First-principles data

DFT (PBEsol) gives orthorhombic Cs2NiBi2 (Cmcm) a mean atomic volume of 38 A^3/atom. rVV10 gives monoclinic SbAsO3 (P21/c) a mean atomic volume of 16 A^3/atom. In experiments on it, the volume is 16.22 Å³/atom (diffraction). HSE06+D3 predicts that Sn2SSe3 (P-1) has a mean atomic volume of 26 A^3/atom. SevenNet-0+D3(BJ) (machine-learned potential) gives monoclinic ordered In0.2Al0.8As0.4Sb0.6 (Cm) a mean atomic volume of 27 A^3/atom. DFT (PBEsol) gives orthorhombic ordered Hg0.8Zn0.2Se0.8Te0.2 (Imm2) a mean atomic volume of 29 A^3/atom. hybrid DFT (HSE06) predicts that orthorhombic Ti2HfIr2CoAlGa (I212121) has a mean atomic volume of 15 A^3/atom. rev-vdW-DF2 predicts that monoclinic Zr3Pt2Se10 (C2/m) has a mean atomic volume of 24 A^3/atom. BEEF-vdW predicts that orthorhombic Zr2TiCo3Cu6 (Fmmm) has a mean atomic volume of 14 A^3/atom. DFT (PBEsol) predicts that Yb2CoNi3Si4 (C222) has a mean atomic volume of 14 A^3/atom. DFT (PBEsol) gives monoclinic ordered LuAl0.5Ga0.5C (Pm) a mean atomic volume of 15 A^3/atom. DFT (PBEsol) predicts that Ca6Cu6As3PSb2 (P-6) has a mean atomic volume of 19 A^3/atom. WC gives tetragonal CaCo2N2 (I4/mcm) a mean atomic volume of 13 A^3/atom. r2SCAN+SOC predicts that tetragonal ScNbGe (I4/mmm) has a mean atomic volume of 19 A^3/atom. DFT (r2SCAN) gives tetragonal ordered MnAl0.75Ga0.25Ge (I4mm) a mean atomic volume of 15 A^3/atom. r2SCAN+D3(BJ) predicts that triclinic Se5S3 (P1) has a mean atomic volume of 27 A^3/atom. DFT (r2SCAN) gives Lu2Te3 (R-3) a mean atomic volume of 34 A^3/atom. DFT (r2SCAN) predicts that monoclinic SnGeSiC7 (Cm) has a mean atomic volume of 10 A^3/atom. EAM (force field) gives orthorhombic TiCoNi2Al2 (Cmmm) a mean atomic volume of 14 A^3/atom. HSEsol predicts that orthorhombic Nb5Au (Cmmm) has a mean atomic volume of 17 A^3/atom. DFT (PBEsol) predicts that tetragonal VS2 (vanadium disulfide) (P42/mnm) has a mean atomic volume of 17 A^3/atom. DFT (PBEsol) gives orthorhombic LaYPt2 (Amm2) a mean atomic volume of 23 A^3/atom. DFT (r2SCAN) gives Na2AlScSe4 (P2/m) a mean atomic volume of 22 A^3/atom. r2SCAN+D3(BJ) predicts that rhombohedral TiSnPtS6 (R3) has a mean atomic volume of 21 A^3/atom. DFT (PBEsol) gives Hf2SnGeO8 (I-4m2) a mean atomic volume of 12 A^3/atom. hybrid DFT (HSE06) gives tetragonal K3InBr4 (I4/mmm) a mean atomic volume of 37 A^3/atom. DFT (PBEsol) predicts that half-Heusler TaCoSn has a mean atomic volume of 17 A^3/atom. DFT (PBEsol) predicts that orthorhombic Mn8FeCoPt6 (Fmmm) (remark: not the ground state) has a mean atomic volume of 14 A^3/atom. DFT (PBEsol) gives orthorhombic Ti2Co3Al (Cmmm) a mean atomic volume of 12 A^3/atom. DFT (r2SCAN) gives orthorhombic CsBeBr3 (Cmc21) a mean atomic volume of 34 A^3/atom. DFT (PBEsol) predicts that orthorhombic LaZn2In (Pmma) has a mean atomic volume of 22 A^3/atom. hybrid DFT (HSE06) gives orthorhombic ordered Cs0.2Rb0.8I (Immm) a mean atomic volume of 53 A^3/atom. hybrid DFT (HSE06) gives orthorhombic BaSrSnO4 (Cmcm) a mean atomic volume of 16 A^3/atom.